Calculated properties

[PBEsol] monoclinic In3GaP4 (space group Cm): ρ_calc = 4.655 g/cm³, mean nearest-neighbour (NN) spacing = 2.450 angstrom, unit-cell parameter a = 13.53 angstrom, b lattice parameter = 4.075 angstrom, c = 7.070 angstrom, β angle of the conventional unit cell = 99.94 degrees
[r2SCAN] orthorhombic Mg2Cd2SeTe3 (space group Pmmm): ρ_calc = 5.857 g/cm³, mean nearest-neighbour (NN) spacing = 2.905 angstrom, unit-cell parameter a = 4.162 angstrom, b lattice parameter = 5.955 angstrom, c = 8.409 angstrom, average of the 6 shortest interatomic distances from the Mg site = 2.968 angstrom
[PBEsol] zinc-blende HgTe, +0.8% [001] uniaxial strain: ρ_calc = 7.862 g/cm³, mean nearest-neighbour (NN) spacing = 2.824 angstrom, minimum first-shell coordination distance d_min of Hg = 2.824 angstrom, maximum distance from Hg to its first-shell neighbors = 2.824 angstrom, average Poisson strain = -0.335 %; vs measured: unstrained HgTe (F-43m): density = 8.17 g/cm³
[PBE] tetragonal CoRhAl2 (space group P4/mmm): ρ_calc = 7.108 g/cm³, mean nearest-neighbour (NN) spacing = 2.518 angstrom, unit-cell parameter a = 2.941 angstrom, c = 5.829 angstrom, average of the 14 shortest interatomic distances from the Rh site = 2.733 angstrom
[PBE] antiperovskite Fe3PdN, (001) plane strained biaxially by +1.2%: ρ_calc = 8.206 g/cm³, mean nearest-neighbour (NN) spacing = 2.092 angstrom, minimum first-shell coordination distance d_min of N = 1.911 angstrom, maximum distance from N to its first-shell neighbors = 1.952 angstrom, strain component in the direction normal to (001) = -0.936 %
[PBE] LaCoO2Se (space group Pmm2): ρ_calc = 6.327 g/cm³, mean nearest-neighbour (NN) spacing = 2.108 angstrom, unit-cell parameter a = 3.476 angstrom, b lattice parameter = 3.719 angstrom, c = 6.270 angstrom, average of the 2 shortest interatomic distances from the Se site = 2.301 angstrom
[PBEsol] trigonal Nb2Si4C3Ge3 (space group P3m1): ρ_calc = 4.674 g/cm³, mean nearest-neighbour (NN) spacing = 2.117 angstrom, unit-cell parameter a = 3.647 angstrom, c = 17.03 angstrom, avg. 1NN shell distance (Nb site) = 2.123 angstrom
[PBEsol] La3BiAl2O9 (space group P4/mmm): ρ_calc = 7.100 g/cm³, mean nearest-neighbour (NN) spacing = 2.078 angstrom, unit-cell parameter a = 4.046 angstrom, c = 11.77 angstrom, average of the 6 shortest interatomic distances from the Bi site = 2.111 angstrom
[PBE] β-SiC, (001) plane strained biaxially by -2%: ρ_calc = 3.258 g/cm³, mean nearest-neighbour (NN) spacing = 1.880 angstrom, minimum first-shell coordination distance d_min of C = 1.880 angstrom, maximum distance from C to its first-shell neighbors = 1.880 angstrom, strain component in the direction normal to (001) = 1.300 %; vs measured: unstrained SiC (F-43m): density = 3.18 g/cm³ (whiskers, mostly beta)
[PBE] cubic PbHfMoO6 (space group F-43m): ρ_calc = 7.474 g/cm³, mean nearest-neighbour (NN) spacing = 2.043 angstrom, unit-cell parameter a = 8.007 angstrom, average of the 12 shortest interatomic distances from the Pb site = 2.832 angstrom
[r2SCAN] cubic CsPbBr3: ρ_calc = 4.585 g/cm³, mean nearest-neighbour (NN) spacing = 3.218 angstrom, unit-cell parameter a = 5.944 angstrom, average of the 2 shortest interatomic distances from the Br site = 2.972 angstrom; vs measured: a = 5.874 Å (perovskite, high-temperature form); CsPbBr3 (orthorhombic, Pnma): density = 4.86 g/cm³
[PBEsol] monoclinic Ta2Ru2CN3 (space group C2/m): ρ_calc = 12.40 g/cm³, mean nearest-neighbour (NN) spacing = 2.060 angstrom, unit-cell parameter a = 11.43 angstrom, b lattice parameter = 2.989 angstrom, c = 5.131 angstrom, β angle of the conventional unit cell = 109.2 degrees
[PBEsol] hexagonal CoSi (space group P63/mmc): ρ_calc = 5.017 g/cm³, mean nearest-neighbour (NN) spacing = 2.220 angstrom, unit-cell parameter a = 3.870 angstrom, c = 4.440 angstrom, minimum nearest-neighbour distance for Co = 2.220 angstrom; vs measured: CoSi (cubic, P213): density = 6.65 g/cm³
[LDA] rhombohedral HgZnTe2 (space group R3m): ρ_calc = 7.147 g/cm³, mean nearest-neighbour (NN) spacing = 2.654 angstrom, unit-cell parameter a = 4.403 angstrom, c = 21.64 angstrom, average of the 4 shortest interatomic distances from the Hg site = 2.763 angstrom
[PBEsol] tetragonal PbSn4Se5 (space group I4/mmm): ρ_calc = 6.696 g/cm³, mean nearest-neighbour (NN) spacing = 2.965 angstrom, unit-cell parameter a = 4.226 angstrom, c = 29.90 angstrom, average of the 6 shortest interatomic distances from the Se site = 2.989 angstrom
[PBE] tetragonal LaLuAl2O6 (space group P4/mmm): ρ_calc = 7.334 g/cm³, mean nearest-neighbour (NN) spacing = 2.012 angstrom, unit-cell parameter a = 3.745 angstrom, c = 7.487 angstrom, average of the 12 shortest interatomic distances from the Lu site = 2.614 angstrom
[PBEsol] monoclinic CdHg2Zn3O6 (space group Cm): ρ_calc = 7.886 g/cm³, mean nearest-neighbour (NN) spacing = 2.038 angstrom, unit-cell parameter a = 18.70 angstrom, b lattice parameter = 3.349 angstrom, c = 5.416 angstrom, β angle of the conventional unit cell = 90.42 degrees
[rev-vdW-DF2] trigonal WReS3Te (space group P3m1): ρ_calc = 8.514 g/cm³, mean nearest-neighbour (NN) spacing = 2.468 angstrom, unit-cell parameter a = 3.199 angstrom, c = 13.07 angstrom, average of the 6 shortest interatomic distances from the Re site = 2.588 angstrom
[PBEsol] hexagonal TlSr2AsCl2 (space group P-6m2): ρ_calc = 4.678 g/cm³, mean nearest-neighbour (NN) spacing = 3.094 angstrom, unit-cell parameter a = 4.207 angstrom, c = 12.17 angstrom, average of the 6 shortest interatomic distances from the Tl site = 3.434 angstrom
[PBE+D3(BJ)] trigonal ZrTi2S4Se2 (space group P3m1): ρ_calc = 4.358 g/cm³, mean nearest-neighbour (NN) spacing = 2.489 angstrom, unit-cell parameter a = 3.491 angstrom, c = 17.08 angstrom, average of the 6 shortest interatomic distances from the Ti site = 2.467 angstrom
[PBEsol] tetragonal PtNi4Cu5 (space group P4/mmm): ρ_calc = 10.90 g/cm³, mean nearest-neighbour (NN) spacing = 2.441 angstrom, unit-cell parameter a = 2.873 angstrom, c = 13.80 angstrom, avg. 1NN shell distance (Cu site) = 2.532 angstrom
[PBE] rhombohedral In5P4As (space group R3m): ρ_calc = 4.744 g/cm³, mean nearest-neighbour (NN) spacing = 2.588 angstrom, unit-cell parameter a = 4.245 angstrom, c = 52.00 angstrom, average of the 4 shortest interatomic distances from the In site = 2.600 angstrom
[PBEsol] AuPO2 (space group R-3m): ρ_calc = 8.400 g/cm³, mean nearest-neighbour (NN) spacing = 2.069 angstrom, unit-cell parameter a = 3.074 angstrom, c = 18.83 angstrom, average of the 6 shortest interatomic distances from the P site = 2.073 angstrom
[PBE] PbWO5 (space group Pc): ρ_calc = 7.724 g/cm³, mean nearest-neighbour (NN) spacing = 1.930 angstrom, unit-cell parameter a = 3.794 angstrom, b lattice parameter = 3.907 angstrom, c = 13.68 angstrom, β angle of the conventional unit cell = 92.42 degrees
[PBE+D3(BJ)] NaSH (space group P4/nmm): ρ_calc = 1.737 g/cm³, mean nearest-neighbour (NN) spacing = 1.838 angstrom, unit-cell parameter a = 5.287 angstrom, c = 3.833 angstrom, minimum nearest-neighbour distance for Na = 2.809 angstrom; vs measured: NaSH (R-3m): density = 1.79 g/cm³ (given as specific gravity)
[LDA] cubic K2SnCl6 (space group Fm-3m), -1.2% [110] uniaxial strain: ρ_calc = 3.069 g/cm³, mean nearest-neighbour (NN) spacing = 2.624 angstrom, minimum first-shell coordination distance d_min of Cl = 2.412 angstrom, maximum distance from Cl to its first-shell neighbors = 2.418 angstrom, average Poisson strain = 0.345 %; vs measured: unstrained K2SnCl6 (cubic, Fm-3m): density = 2.71 g/cm³
[r2SCAN] elpasolite Rb2NaAlF6: ρ_calc = 3.948 g/cm³, mean nearest-neighbour (NN) spacing = 2.094 angstrom, unit-cell parameter a = 8.260 angstrom, average of the 12 shortest interatomic distances from the Rb site = 2.930 angstrom; vs measured: a = 8.309 Å (single crystal, single-crystal X-ray diffraction)
[r2SCAN] rhombohedral IrCu2Al (space group R3m): ρ_calc = 11.26 g/cm³, mean nearest-neighbour (NN) spacing = 2.470 angstrom, unit-cell parameter a = 4.120 angstrom, c = 20.84 angstrom, average of the 14 shortest interatomic distances from the Ir site = 2.722 angstrom
[PBE] rhombohedral KBiTe2 (space group R-3m): ρ_calc = 5.490 g/cm³, mean nearest-neighbour (NN) spacing = 3.283 angstrom, unit-cell parameter a = 4.597 angstrom, c = 24.95 angstrom, average of the 6 shortest interatomic distances from the Te site = 3.381 angstrom
[PBE] cubic NiFe (space group Pm-3m): ρ_calc = 8.184 g/cm³, mean nearest-neighbour (NN) spacing = 2.471 angstrom, unit-cell parameter a = 2.854 angstrom, minimum nearest-neighbour distance for Ni = 2.471 angstrom; vs measured: NiFe (tetrataenite, P4/mmm): density = 8.275 g/cm³ (calculated from cell)
[PBEsol] Cd3ZnS4 (space group P-43m): ρ_calc = 4.731 g/cm³, mean nearest-neighbour (NN) spacing = 2.408 angstrom, unit-cell parameter a = 5.712 angstrom, average of the 4 shortest interatomic distances from the S site = 2.476 angstrom
[LDA] trigonal Ga5Al3Sb3As5 (space group P3m1): ρ_calc = 4.967 g/cm³, mean nearest-neighbour (NN) spacing = 2.481 angstrom, unit-cell parameter a = 4.090 angstrom, c = 26.99 angstrom, average of the 4 shortest interatomic distances from the Sb site = 2.587 angstrom